1. IrSr₂O₄ in I4/mmm: r²SCAN, harmonic minimum optical phonon frequency at q = 0 (r2SCAN, imaginary given as negative) 107 1/cm, highest Γ-point phonon frequency without LO-TO splitting (r2SCAN) 682 1/cm, r2SCAN frequency of the softest cell-doubling mode (imaginary shown as negative) -171 1/cm, max. imag. phonon freq. (r2SCAN, listed as negative, 0 if none) -171 1/cm, highest frequency in the r²SCAN phonon dispersion 841 1/cm; vs measured: IrSr2O4 (layered perovskite (Ruddlesden-Popper n=1), I41/acd): highest zone-centre phonon = 693 cm⁻¹ (single crystal, 50 K, Raman scattering)
2. Sc3ZrO6 in P21/m: r²SCAN+rVV10 modulus of elasticity in shear 97 GPa, Young's modulus (Y) 252 GPa